Compound & Symmetry & Functional & Remark & Result & lab value \\
\hline
Mo$_{2}$CoGa$_{2}$B$_{2}$ & Cmmm & r2SCAN & the magnetic order is undecided & net magnetic moment 0.07 μB per atom & - \\
δ-Ti$_{3}$Hg & Pm$\bar{3}$m & r2SCAN+rVV10 & - & formation energy -0.12 eV per atom & - \\
AgSeF$_{5}$ & P4 & rev-vdW-DF2 & - & volume 21.7 Å³ per atom & - \\
UMoCo$_{2}$ & P222$_{1}$ & r2SCAN & - & spin polarisation of the current, negative for the minority spin 0.0 %; lowest plasma frequency of any direction 1.53 eV; highest plasma frequency of any direction 1.92 eV; resistivity times mean free path 23.0 10⁻¹⁶ Ω m²; resistivity times mean free path, along the best axis 19.4 10⁻¹⁶ Ω m²; resistivity times mean free path, along the worst axis 26.0 10⁻¹⁶ Ω m² & - \\
Sr$_{2}$ZnWO$_{6}$ & P2$_{1}$/c & r2SCAN & - & volume 12.5 Å³ per atom & volume = 12.52 Å³/atom (diffraction) \\
Ra$_{5}$Ge$_{3}$ & I4/mcm & r2SCAN, from the Fermi surface & - & mean plasma frequency 1.70 eV & - \\
Rb$_{2}$PdTe$_{2}$ & Immm & r2SCAN+rVV10 & without LO-TO splitting & highest zone-center phonon frequency 196 cm⁻¹ & - \\
Tl$_{2}$Te$_{2}$Se & Pnma & r2SCAN & - & static dielectric constant 51.5 & - \\
Sc$_{3}$ZrC$_{3}$ & R3c & r2SCAN+rVV10 & - & net magnetic moment 0.00 μB per atom & - \\
Mo$_{2}$CuAl$_{2}$B$_{2}$ & Cmmm & r2SCAN & - & density 6.72 g/cm³; cohesive energy 5.36 eV/atom; states at Fermi level 0.356 per eV per atom & - \\
Sr$_{2}$BeSi$_{3}$ & P3m1 & r2SCAN & - & net magnetic moment 0.00 μB per atom & - \\
LiRh$_{6}$SiB$_{3}$ & P$\bar{6}$m2 & PBEsol & - & logarithmic mean energy of the phonons that couple 20.4 meV; London penetration depth without defects 67 nm; coherence length without defects 209 nm; spread of the superconducting gap over the Fermi surface 60 %; product of λ and the phonons' mean square energy 367 meV² & - \\
CaZn2O3 & Pmn21 & HSE06 & - & calculated least direct gap 3.41 eV; density 4.71 g/cm³; energy above competing phases 50 meV/atom & - \\
BaAlSn & P$\bar{6}$m2 & PBEsol & - & logarithmic mean energy of the phonons that couple 9.3 meV; London penetration depth without defects 108 nm; coherence length without defects 66 nm; spread of the superconducting gap over the Fermi surface 20 %; product of λ and the phonons' mean square energy 128 meV²; thermodynamic critical field at 0 K 34 mT & - \\
Mo$_{2}$H & P$\bar{3}$1m & PBEsol & - & density 9.71 g/cm³; states at Fermi level 1.04 per eV per atom & - \\
LiPtGaAl & F$\bar{4}$3m & r2SCAN & - & phonon-limited resistivity at 300 K along the best direction in r2SCAN 8.23 μΩ cm; ratio of the highest to the lowest resistivity by direction in r2SCAN 1; phonon-limited resistivity at 77 K by Ziman's formula in r2SCAN 1.35 μΩ cm; rise of the phonon-limited resistivity with temperature at 300 K in r2SCAN 0.37 % per K; Drude lifetime of the electrons at 300 K in r2SCAN 10.9 fs; plasma energy in r2SCAN 7.37 eV & - \\